Simulation summary

| compound | symmetry | case | functional | remark | result | experiment |
|---|---|---|---|---|---|---|
| tetragonal BiSn₈Be₇As₁₆ | I4̄, #82 | - | r2SCAN | - | volumetric mass density 5.35 g/cc; signed distance to the hull of all other phases (positive above) 77 meV/atom; cohesive energy per atom 3.30 eV atom⁻¹; total density of states (TDOS) at E_F 0.21 per eV per atom | - |
| monoclinic NiCa₂TeO₆ | P2₁/c, #14 | - | r2SCAN+U+rVV10 | - | theoretical minimum direct band gap 3.29 eV | - |
| monoclinic Ir₃Ru₂ | C2/c, #15 | (010)-oriented surface | r2SCAN | - | work function φ 5.20 eV | - |
| tetragonal PtRu₂Ta | P4/mmm, #123 | species: O2 | r2SCAN | - | energy liberated on incorporation of O₂ 7.68 eV per molecule; relative mass taken up as O₂ in the first step 2.3 % | - |
| orthorhombic AgTbBaTe₃ | Cmcm, #63 | (010)-oriented surface | r2SCAN | - | surface formation energy 0.46 J/m² | - |
| orthorhombic Cs₂N₂O₅ | Ima2, #46 | (010)-oriented surface | r2SCAN | - | surface formation energy 0.15 J/m² | - |
| cubic Ir₄MgSc₃ | Im3̄m, #229 | - | r2SCAN | - | bulk elastic modulus 174 GPa | - |
| tetragonal Zn₂HgMgS₄ | I4̄2m, #121 | - | r2SCAN+rVV10 | - | bulk elastic modulus 70 GPa | - |
| scheelite-type VYO₄ | I4₁/a, #88 | - | r2SCANh | - | theoretical E_g 4.15 eV | VYO4 (I41/amd): band gap 3.8 eV |
| trigonal Mo₂TeSe₃ | P3m1, #156 | - | HSE06 | - | theoretical minimum direct band gap 1.34 eV; theoretical E_g^SOC 1.05 eV | Mo2TeSe3 (alloy, P63/mmc): optical gap 1.42 eV (1 layer, photoluminescence peak) |
| tetragonal GaIn₃Rh₄ | P4/mmm, #123 | (110)-oriented surface | r2SCAN | - | surface formation energy 1.39 J/m² | - |
| orthorhombic CoV₅ | Cmmm, #65 | dilute limit of Sn doping | r2SCAN | - | solution energy of Sn 0.19 eV; enthalpy of dissolution per Sn atom at saturation 0.78 eV; change in supercell volume due to one Sn atom 12.7 Å^3 | - |
| tetragonal AlNd₅Te₄ | I4/m, #87 | - | r2SCAN+rVV10 | - | shear modulus 33 GPa; elastic modulus 83 GPa | - |
| orthorhombic Be₂CdSe₃ | Fdd2, #43 | - | HISS | - | theoretical bandgap energy E_g from HISS 3.79 eV; offset of the lowest direct gap above the band gap calculated with HISS 0.00 eV | - |
| tetragonal Cu₂Pt | I4₁/amd, #141 | - | r2SCAN+rVV10 | - | elongation of the Wulff polyhedron 1; equilibrium morphology flatness 1.007; surface energy weighted by Wulff facet area fractions 2.11 J/m²; E_form (5 nm NP) 0.059 eV atom⁻¹; Wulff crystal sphericity 0.94 | - |
| Al2GeTe | I-42d | Sb on Te's site | a hydrogen-like model (on r2SCAN+rVV10's band mass) | a hydrogen-like estimate | acceptor level position above E_v 0.04 eV; trap depth of the deepest defect level, relative to the nearest band edge 0.04 eV | - |
| rhombohedral Zr₃La₅N₈ | R3̄m, #166 | - | r2SCAN | - | enthalpy of formation -1.65 eV atom⁻¹ | - |
| orthorhombic Zn₄CdO₅ | Cmc2₁, #36 | - | HSE06 | - | theoretical minimum direct band gap 2.10 eV; volumetric mass density 5.94 g/cc; signed distance to the hull of all other phases (positive above) 10 meV/atom | - |
| monoclinic PrCs₃O₃ | C2/m, #12 | - | r2SCAN0 | 4f levels left out | theoretical E_g 4.14 eV | - |
| orthorhombic Al₃Cu₅ | Cmmm, #65 | (221)-oriented surface | r2SCAN | - | work function φ 4.78 eV | - |
| Sn3GeO8 | Immm | interstitial Cl | the study of a defect (r2SCAN, against HSE06's band edges, with one trapped carrier's self-interaction removed) | - | defect formation energy (DFE) with E_F at the center of the band gap, under defect-favoring growth conditions 6.24 eV; interstitial E_f at E_F = E_g/2 (elemental chemical potential) 5.04 eV | - |
| RaSrTa4N8 | P-31m | - | r2SCAN | - | volumetric mass density 7.93 g/cc; signed distance to the hull of all other phases (positive above) -50 meV/atom; cohesive energy per atom 6.59 eV atom⁻¹ | - |
| orthorhombic AlZr₃N | Cmcm, #63 | - | r2SCAN | - | bulk elastic modulus 146 GPa | - |
| rhombohedral Sn₂Pt₃Mg₂ | R3m, #160 | (112̄0)-oriented surface | r2SCAN | - | surface formation energy 0.94 J/m² | - |